DFT results

| formula | space group | case | theory | remark | result | experimental value |
|---|---|---|---|---|---|---|
| MgRh6Ni | C2/m, no. 12 | - | DFT (LDA) | - | largest spin moment on one atom 0.000 μB | - |
| YCl3 | Pmmn | - | HLE17 | doubtful | hole mass (harmonic mean over directions) 3.892 m_e | - |
| delafossite ScCuO2 | R-3m, no. 166 | +4.5% biaxial strain in the (0001) plane | QSGW | - | theoretical band gap 4.91 eV | unstrained ScCuO2 (3-layer polytype, R-3m): optical gap = 3.88 eV (powder, UV-vis absorption spectra) |
| AgNi3Cu2 | P-3m1, no. 164 | - | DFT-r2SCAN | - | density 9.565 g/cm³; mean distance to the nearest neighbour 2.513 Å; lattice constant a 5.129 Å; lattice constant c 6.264 Å; mean distance from the Ag site to its 12 nearest neighbours 2.578 Å | - |